{"formula": "CuAuTe2", "sg": "P3m1", "xc": "DFT-LDA", "ΔH_f [eV atom⁻¹]": 0.06}
{"formula": "Cd8S6SeTe", "sg": "R3m", "xc": "DFT (PBEsol)", "remark": "without LO-TO splitting", "ω_max(Γ) [cm^-1]": 291}
{"formula": "MoNb6In", "sg": "Pm-3", "xc": "SevenNet-0 (machine-learned potential)", "minimum optical phonon frequency ω_min at the Γ point (imaginary modes negative) [cm^-1]": 101.0}
{"formula": "Cs2PbF6", "sg": "P-3m1", "xc": "DFT (PBEsol)", "minimum optical phonon frequency ω_min at the Γ point (imaginary modes negative) [cm^-1]": 51.30, "average electronic part of the relative permittivity": 2.480, "direction-averaged n(0)": 1.575, "optical anisotropy Δn (n_e − n_o)": -0.028}
{"formula": "Rb2SnAs2", "sg": "Ibam", "xc": "DD-r2SCANH", "theoretical VBM–CBM gap [eV]": 1.96}
{"formula": "YbCu2Si2", "sg": "I4/mmm", "xc": "r2SCAN meta-GGA", "ρ_calc [g/cm3]": 7.635, "average distance from each atom to its closest neighbor [angstrom]": 2.489, "unit cell dimension a [angstrom]": 3.960, "lattice parameter c [angstrom]": 9.882, "mean distance d_avg of the 4 nearest atoms from the Cu site [angstrom]": 2.371, "experiment": "a = 3.923, c = 9.987 Å (ThCr2Si2 type, powder, 300 K, X-ray diffraction)"}
{"formula": "cubic BaRuO3", "xc": "LDA (VWN)", "near-E_F spin polarization [%]": 2.34}
{"formula": "Ba2CoIr3Cu2", "sg": "Pm", "xc": "DFT (PBEsol)", "net magnetization [μ_B/atom]": 0.26}
{"formula": "CaPb4S5", "sg": "I4/m", "xc": "r2SCAN meta-GGA", "unit cell dimension a [angstrom]": 9.376, "lattice parameter c [angstrom]": 5.925, "ρ_calc [g/cm3]": 6.561, "average distance from each atom to its closest neighbor [angstrom]": 2.893, "mean nearest-neighbour (NN) distance of sulfur for a coordination number of 6 [angstrom]": 2.965}
{"formula": "LuTi2InC", "sg": "P4/mmm", "case": "with the lattice vectors of ScTi2InC", "xc": "r2SCAN meta-GGA", "remark": "without LO-TO splitting", "ω_max(Γ) [cm^-1]": 686}
{"formula": "Sc3PdN", "sg": "I4/mcm", "xc": "HSE06 hybrid DFT", "theoretical VBM–CBM gap [eV]": 0.00}
{"formula": "Mg3GeO", "sg": "Pm-3m", "xc": "HSE06 hybrid DFT", "polycrystalline P-wave velocity [km s⁻¹]": 6.989, "shear sound speed (polycrystalline) [km s⁻¹]": 4.335, "θ_D from elastic constants [K]": 579.1}
{"formula": "TaAl2W3", "sg": "P4/mmm", "xc": "OFR2", "average volume per atom [Å^3/atom]": 15.6}
{"formula": "MgCdPb2P4", "sg": "I-4", "xc": "SevenNet-l3i5 (machine-learned potential)", "minimum optical phonon frequency ω_min at the Γ point (imaginary modes negative) [cm^-1]": 59.65}
{"formula": "NbBSe", "sg": "R-3m", "xc": "rVV10", "ΔH_f [eV atom⁻¹]": -0.76}
{"formula": "Ag3Au3O4", "sg": "R-3m", "xc": "r2SCAN meta-GGA", "minimum optical phonon frequency ω_min at the Γ point (imaginary modes negative) [cm^-1]": 55.14}
{"formula": "MnTa2O6", "sg": "C2/m", "xc": "DFT (PBEsol)", "average volume per atom [Å^3/atom]": 12.5, "experiment": "MnTa2O6 (Pbcn): volume = 11.71 Å³/atom (diffraction)"}
{"formula": "CdZn3Pb2O8", "sg": "R-3m", "xc": "HSE06 hybrid DFT", "theoretical smallest valence-to-conduction band gap at the same k-point [eV]": 0.703}
{"formula": "HfScAu8Zn2", "sg": "P-1", "xc": "DFT (PBEsol)", "ΔH_f [eV atom⁻¹]": -0.45}
{"formula": "FrInO2", "sg": "I-42d", "case": "uniaxially strained by +2% along [100], zero transverse strain", "xc": "HSE06 hybrid DFT", "theoretical VBM–CBM gap [eV]": 3.01}
{"formula": "CoPtSi4", "sg": "P4/mmm", "case": "at a pressure of 3 GPa", "xc": "HISS+SOC", "DOS near E_F (about ±0.2 eV) [states/eV per atom]": 0.195}
{"formula": "CaCd2GeSi", "sg": "I4mm", "xc": "DFT (PBEsol)", "minimum optical phonon frequency ω_min at the Γ point (imaginary modes negative) [cm^-1]": 58.34}
{"formula": "SnSi3", "sg": "R-3m", "xc": "GFN1-xTB (tight binding)", "average volume per atom [Å^3/atom]": 24.1}
{"formula": "CsCoO2", "sg": "P4/nmm", "xc": "HSE06 hybrid DFT", "remark": "not the ground state; doubtful: two programs disagree under PBEsol", "minimum optical phonon frequency ω_min at the Γ point (imaginary modes negative) [cm^-1]": 49.96}